Q: What does HSE06 give for Hf3Zr3FeBi2 [P-62m]?
A: The near-Fermi-level density of states (DOS, window half-width ≈ 0.4 eV) is 0.582 states/eV per atom, the Hill shear modulus is 68.31 GPa, the Young's modulus (Voigt–Reuss–Hill average) is 172.1 GPa, the c11 is 198.8 GPa, the c12 is 89.03 GPa and the c13 is 78.02 GPa.

Task: estimate the HSE06 result for Zn3Sb2 [P-1].
Answer: near-Fermi-level density of states (DOS, window half-width ≈ 0.4 eV) 0.019 states/eV per atom

Q: What does r²SCAN+rVV10 give for a substitutional cobalt impurity at the palladium site (4-fold site) in Y2Pd3RhGe4 [C222] (1 in 9)?
A: The near-Fermi-level density of states (DOS, window half-width ≈ 0.4 eV) is 0.471 states/eV per atom.

Task: estimate the r2SCAN result for neutral bismuth on the silver site (4-fold site) in Ba2YAg3Bi4 [P-4m2] (30-atom cell).
Answer: near-Fermi-level density of states (DOS, window half-width ≈ 0.4 eV) 0.298 states/eV per atom

Q: What does HSEsol give for the neutral zirconium self-interstitial in HfZr3Ti4N4 [Pm] (24-atom cell) (remark: doubtful: the average over energy may be far from the value at the Fermi level itself, and can even change the other way)?
A: The near-Fermi-level density of states (DOS, window half-width ≈ 0.4 eV) is 0.341 states/eV per atom.

Q: What does r²SCAN+rVV10 give for Ni3Cu4 [R3m]?
A: The near-Fermi-level density of states (DOS, window half-width ≈ 0.4 eV) is 0.711 states/eV per atom, the electron spin polarization in an energy window around E_F is -52.14 % and the max. atomic spin moment m_s is 0.727 μB.

Task: estimate the r²SCAN+rVV10 result for a substitutional lithium impurity at the zinc site (next to 1 Pd and 2 Zn) in Ba3Pd2Zn4 [C2/m] (1 in 12).
Answer: near-Fermi-level density of states (DOS, window half-width ≈ 0.4 eV) 0.603 states/eV per atom

Q: What does TM give for a neutral gold vacancy in Fe2RhAu [P4/mmm] (32-atom cell)?
A: The near-Fermi-level density of states (DOS, window half-width ≈ 0.4 eV) is 0.812 states/eV per atom, the electron spin polarization in an energy window around E_F is -40.37 %, the net spin magnetisation per cell is 54.37 μB and the max. atomic spin moment m_s is 2.974 μB.

Task: estimate the BEEF-vdW result for a substitutional lead impurity at the tantalum site (site 3 of 3) in Ta5W3 [P4/mmm] (1 in 20).
Answer: near-Fermi-level density of states (DOS, window half-width ≈ 0.4 eV) 0.897 states/eV per atom

Task: estimate the MS-B86bl result for a substitutional tin impurity at the aluminum site (site 2 of 2) in VFe4Al3 [P4/mmm] (1 in 12).
Answer: near-Fermi-level density of states (DOS, window half-width ≈ 0.4 eV) 0.567 states/eV per atom and max. atomic spin moment m_s 0.629 μB

Task: estimate the SCAN+rVV10 result for triiron silicide (Fe3Si) [P4/mmm].
Answer: near-Fermi-level density of states (DOS, window half-width ≈ 0.4 eV) 0.637 states/eV per atom, electron spin polarization in an energy window around E_F 39.65 % and max. atomic spin moment m_s 2.602 μB
Experimentally, Fe3Si (Fm-3m) has an ordered moment of 2.4 μB (for Fe).

Q: What does PBEsol give for a substitutional phosphorus impurity at the nitrogen site (site 1 of 2) in Zr3CN2 [P-6m2] (1 in 12) (remark: doubtful: the average over energy may be far from the value at the Fermi level itself, and can even change the other way)?
A: The near-Fermi-level density of states (DOS, window half-width ≈ 0.4 eV) is 0.277 states/eV per atom.

Q: What does r2SCAN give for a neutral tin vacancy in Zr5AgSn3 [P63/mcm] (36-atom cell)?
A: The near-Fermi-level density of states (DOS, window half-width ≈ 0.4 eV) is 0.686 states/eV per atom.

Q: What does TASK give for a neutral lanthanum vacancy (10-fold site) in La8Ge5Bi [I-4] (28-atom cell) (remark: doubtful: the average over energy may be far from the value at the Fermi level itself, and can even change the other way)?
A: The near-Fermi-level density of states (DOS, window half-width ≈ 0.4 eV) is 0.391 states/eV per atom.

Task: estimate the r²SCAN+SOC result for PdAl4Si [I41/amd].
Answer: near-Fermi-level density of states (DOS, window half-width ≈ 0.4 eV) 0.249 states/eV per atom

Task: estimate the r²SCAN+SOC result for a substitutional tin impurity at the silicon site in BaCuAlSi2 [I-4m2] (1 in 10).
Answer: near-Fermi-level density of states (DOS, window half-width ≈ 0.4 eV) 0.235 states/eV per atom

Q: What does r²SCAN+SOC give for a substitutional cadmium impurity at the indium site in InAu2Bi [Pmmn] (1 in 8)?
A: The near-Fermi-level density of states (DOS, window half-width ≈ 0.4 eV) is 0.353 states/eV per atom.

Q: What does r²SCAN+D3(BJ)-ATM give for W3Mo [C2/m]?
A: The near-Fermi-level density of states (DOS, window half-width ≈ 0.4 eV) is 0.469 states/eV per atom.

Task: estimate the r2SCAN result for neutral aluminum on the platinum site (12-fold site) in Pt2PdAl [Fmmm] (32-atom cell).
Answer: near-Fermi-level density of states (DOS, window half-width ≈ 0.4 eV) 0.442 states/eV per atom

Task: estimate the r2SCAN result for Mg2LaZn3 [P6/mmm].
Answer: near-Fermi-level density of states (DOS, window half-width ≈ 0.4 eV) 0.408 states/eV per atom

Q: What does r2SCAN give for Hf3Cr2FeAu3Si6 [F222]?
A: The near-Fermi-level density of states (DOS, window half-width ≈ 0.4 eV) is 0.490 states/eV per atom, the electron spin polarization in an energy window around E_F is -13.95 %, the max. atomic spin moment m_s is 3.260 μB and the mixing enthalpy with respect to I-4m2 HfFeAuSi2 and I-4m2 HfCrAuSi2 is -17.56 meV/atom.

Task: estimate the MS-PBEl result for AuSn4Sb [C2/c].
Answer: near-Fermi-level density of states (DOS, window half-width ≈ 0.4 eV) 0.476 states/eV per atom

Task: estimate the LDA result for InMnTiS3 [Cmcm] (remark: not the ground state).
Answer: near-Fermi-level density of states (DOS, window half-width ≈ 0.4 eV) 0.526 states/eV per atom, electron spin polarization in an energy window around E_F -34.38 % and max. atomic spin moment m_s 3.162 μB

Task: estimate the r²SCAN-L result for TiMo2Si5Ge [C2].
Answer: near-Fermi-level density of states (DOS, window half-width ≈ 0.4 eV) 0.365 states/eV per atom